Calculations on PtS [P4₂/mmc] (3 GPa) with HSEsol yield an average volume per atom of 17.8 Å3/atom. In the lab, PtS (P42/mmc) at ambient pressure shows a volume of 18.36 Å³/atom (diffraction). Calculations on LiTaPtHg [F4̄3m] (keeping the LiTaPtZn lattice) with r2SCAN yield a calculated band gap Eg of 1.40 eV. With PBEsol, we obtain for SrScIn [P4/nmm] a ρ0λ within the basal plane of 49.02 10⁻¹⁶ Ω m², a ρ × λ parallel to the c axis of 66.82 10⁻¹⁶ Ω m², a νH of 0.289, an aggregate compressional wave velocity VP of 3.688 km/s, a vt (polycrystal) of 2.007 km/s and a Debye temperature from elastic wave velocities of 212.1 K. Calculations on Ag₂CuSi [P4/mmm] with MACE-MPA-0 (machine-learned potential) (remark: doubtful: the cell is unstable against strain in DFT) yield a single-crystal elastic constant C11 of 85.48 GPa, a single-crystal elastic constant C12 of 102.9 GPa, a single-crystal elastic constant C13 of 78.07 GPa, a single-crystal elastic constant C33 of 147.5 GPa and a single-crystal elastic constant C44 of 31.46 GPa. With HSE06, we obtain for Mo2N [P-31m] a lowest q = 0 optical phonon frequency ν_opt (minus sign if imaginary) of 137.7 cm⁻¹. Calculations on SnSi₇ [Amm2] with MS2 yield a calculated minimum vertical band gap of 0.704 eV. Calculations on BaZnO₂ [P3₁21] with LDA yield a calculated minimum vertical band gap of 2.345 eV. With r2SCAN, we obtain for La₂ScSn₂ [Immm] an average DOS within approximately ±0.2 eV of the Fermi level of 0.883 states/eV per atom, an orientationally averaged unscreened plasma frequency of 2.324 eV and a direction-averaged resistivity scaling figure of merit (ρ0λ) of 28.79 10⁻¹⁶ Ω m². With PET-OMAD-S (machine-learned potential), we obtain for MgTaIrZn [F4̄3m] a bulk modulus B0 of 173 GPa. Calculations on Rb₃TaO₈ [I4̄2m] with LDA yield a calculated band gap Eg of 3.42 eV. Calculations on Cs₂ZrCl₆ [P3̄m1] with HSE12+SOC yield a lowest q = 0 optical phonon frequency ν_opt (minus sign if imaginary) of 35.18 cm⁻¹. With PBEsol, we obtain for TaNbW₆ [P4/mmm] a calculated band gap Eg of 0.00 eV. Calculations on CaBi2 [Cmcm] with MACE-MPA-0 (machine-learned potential) yield a lowest q = 0 optical phonon frequency ν_opt (minus sign if imaginary) of 15.36 cm⁻¹. Calculations on InGaBAlP₄ [Pm] (under uniaxial strain of -2.4% in the [001] direction) with HSE06 yield a calculated minimum vertical band gap of 1.264 eV, an E_strained − E_unstrained of 5.592 meV atom⁻¹ and a uniaxial stress σ (positive in tension) of -3.831 GPa. Calculations on NaPS2 [Cc] with r2SCAN yield an average volume per atom of 23.0 Å3/atom. With r2SCAN, we obtain for Y₃CuAl₃Sn₂ [P6̄2m] an E_form of -0.63 eV per atom. Calculations on In₄AsPSb₂ [I4̄] (under uniaxial strain of +1% in the [001] direction) with r2SCAN+D3(BJ)-ATM yield a calculated band gap Eg of 0.30 eV. Calculations on RbKAuAs [P2₁/m] with r2SCAN yield a lowest q = 0 optical phonon frequency ν_opt (minus sign if imaginary) of 42.93 cm⁻¹. Calculations on Cs₂MgI₂Br₂ [I4/mmm] with r2SCAN+D3(BJ)-ATM yield a calculated band gap Eg of 3.83 eV. With MGGAC, we obtain for InSbF6 [C2/m] (+1.5% shear strain between [100] and [010]) (remark: doubtful: the cells may differ in a second way, such as a distortion that only some of them made, so their differences needn't come from the stated change) a calculated band gap Eg of 3.63 eV. Calculations on CsTlCuAgBr₃Cl [P1] with DD-r2SCANH yield a calculated band gap Eg of 5.05 eV. With PBEsol+U, we obtain for NdIrSi3 [I4mm] (on the lattice of NdCoSi3) an average DOS within approximately ±0.2 eV of the Fermi level of 0.311 states/eV per atom, a spin polarisation near the Fermi level of 6.95 % and a largest on-site spin moment of 2.866 μB. With PBEsol, we obtain for Cd₆MgTe₇ [R3m] a bulk modulus B0 of 40 GPa. Calculations on HfZrPtSe6 [P3m1] (+2.25% shear strain between [11-20] and [1-100]) with HSEsol yield a calculated band gap Eg of 0.48 eV.